| Compound | Symmetry | System | Theory | Result | experiment |
|---|---|---|---|---|---|
| quadruple perovskite CaCu3Fe4O12 | Im-3, No. 204 | pH: 13 | a Pourbaix diagram (r²SCAN+U, with tabulated energies of ions and oxides) | ΔG_pbx (pH 13, 1.6 V) 0.00 eV atom⁻¹; dissolved plus gaseous atom fraction on an O- and H-free basis (pH = 13, E = 1.6 V) 0.0 %; volume ratio of oxygen-containing solid products to the parent phase at pH 13 and 1.6 V 0.0 | - |
| NiHfN2 | I41/amd, No. 141 | - | r²SCAN linear response | linear-response Curie–Weiss temperature Θ_CW -567 K | - |
| Cs4CuO4 | P-1, No. 2 | - | r2SCAN meta-GGA | V/N 24.6 Å³ per atom | - |
| hexagonal LiZnSb | P63mc, No. 186 | - | r2SCAN meta-GGA | G 32 GPa; modulus of elasticity in tension 78 GPa | - |
| LaSeBr | Pbca, No. 61 | - | r2SCAN meta-GGA | ε_∞ (r2SCAN) 5.29 | - |
| KCoFeS2 | C222 | - | r2SCAN meta-GGA | ΔE_f -0.78 eV atom⁻¹ | - |
| ReMnSi | P-3m1 | - | r2SCAN meta-GGA | ΔE_f -0.24 eV atom⁻¹ | - |
| PaSiN3 | R-3c, No. 167 | - | HSE06 hybrid DFT | calculated VBM–CBM gap 2.29 eV | - |
| Y2Mg3Zn3 | R3m, No. 160 | - | r2SCAN meta-GGA | magnetic moment per atom 0.00 μ_B/atom | - |
| BaSn4AsTe4 | R-3m, No. 166 | - | r2SCAN meta-GGA | V/N 32.5 Å³ per atom | - |
| K2PtI6 | P4/mnc, No. 128 | - | r2SCAN meta-GGA | mass density 4.90 g cm⁻³; formation energy with respect to competing phases -28 meV atom⁻¹; cohesive energy (E_coh) 2.55 eV atom⁻¹ | K2PtI6 (Fm-3m): density 4.96 g/cm³ (298 K) |
| Li2CuW2O8 | P-1, No. 2 | - | r2SCAN meta-GGA | ΔE_f -2.14 eV atom⁻¹ | - |
| Sc3Hf6Co2Ni6 | P-31m, No. 162 | - | r2SCAN meta-GGA | V/N 16.5 Å³ per atom | - |
| Pd2ZrGa | Fm-3m, No. 225 | - | r2SCAN meta-GGA | bulk modulus 160 GPa | - |
| Mo2(NH3)3Cl6 | Cm, No. 8 | - | r²SCAN+rVV10 | maximum on-site magnetic moment 1.52 Bohr magnetons; magnetization 0.00 T; energy of the lowest non-ferromagnetic order relative to the ferromagnetic state -136 meV per magnetic atom | - |
| CaUAs2 | R-3m, No. 166 | - | r2SCAN meta-GGA | ΔE_f -1.31 eV atom⁻¹ | - |
| SiH3Cl | Cmc21, No. 36 | - | optB86b-vdW | V/N 15.9 Å³ per atom | - |
| CsSbI6 | C2/c, No. 15 | - | r²SCAN+rVV10 | magnetic moment per atom 0.00 μ_B/atom | - |
| CHN2Se2 | P21/m | - | r²SCAN+D4 | magnetic moment per atom 0.00 μ_B/atom | - |
| NaRhGeO4 | P4122, No. 91 | - | r2SCAN meta-GGA | calculated VBM–CBM gap 2.20 eV | - |
| (H3O)2Ca(SO4)2 | P-1, No. 2 | - | r²SCAN+D3 | calculated VBM–CBM gap 6.26 eV | - |
| Zr2Cu6Be11 | R-3m, No. 166 | - | r2SCAN meta-GGA | magnetic moment per atom 0.00 μ_B/atom | - |
| BaCaY2Te5 | Cmcm, No. 63 | - | r²SCAN+rVV10 | V/N 34.7 Å³ per atom | - |
| CsCo2F7 | P4/mmm, No. 123 | - | r²SCAN+U | magnetic moment per atom 0.00 μ_B/atom | - |